First-principles data

At the r2SCAN level, orthorhombic Co2CuGe2 in Pmma shows a mean interband contribution to Im ε between 800 and 2500 nm of 20.6, a mean absorption cross section per unit volume of a small sphere in water at wavelengths from 700 to 1350 nm of 6.7 μm² per μm³ and a mean absorption cross section per unit volume of a small sphere in water at wavelengths from 400 to 700 nm of 15.6 μm² per μm³. At the Boltzmann equation in r2SCAN+rVV10 level, tetragonal ordered Mg0.2Hg0.8Se in I-4m2 shows a mean ratio of phonon line width to phonon frequency at 300 K (DFT-BTE, r2SCAN) of 16.56 %. According to r2SCAN, cubic CoGaMnV in F-43m has a density of 7.93 g/cc, an E_hull (compound itself excluded from the hull) of 121 meV per atom, a cohesive energy of the solid of 4.06 eV atom⁻¹ and a DOS at EF of 0.44 per eV per atom. At the r2SCAN level, orthorhombic B4Nb3 in Immm shows an rms Fermi velocity of 6.85 10⁵ m/s, a plasma energy along the a direction of 6.26 eV, an unscreened plasma frequency along b of 5.47 eV and a plasma frequency ωp along c of 5.27 eV. According to a calculation of effective masses (r2SCAN on HSE06's structure, without spin-orbit coupling), orthorhombic ordered Ga0.5Al0.5N in Pmc21 has a splitting between the spin-up and spin-down conduction band minima of 0.00 eV, a vertical energy gap from the conduction band edge to the next band up of 2.22 eV, a minimum VB1–VB2 splitting over states near the VBM of 0.00 eV, a mh* along the lightest direction of 1.00 m_e, a maximum eigenvalue of the hole effective-mass tensor of 2.63 m_e and an energy separation between the VBM and the opposite-spin valence band edge of 0.00 eV. At the r2SCAN+rVV10 level, the (310) surface of Ag2CdSiTe2Se2 in C2 shows a surface formation energy of 0.41 J/m2. Measurements on Ag (Fm-3m) find a volume of 17.06 Å³/atom (diffraction). At the r2SCAN level, elemental silver shows an average volume per atom of 17.3 A^3/atom. Measurements on CsCuS3Zr (Cmcm) find a band gap of 1.42 eV (diffuse reflectance). According to DD-RSH-CAM with spin-orbit coupling, orthorhombic CsCuS3Zr in Cmcm has a theoretical bandgap energy of 1.94 eV.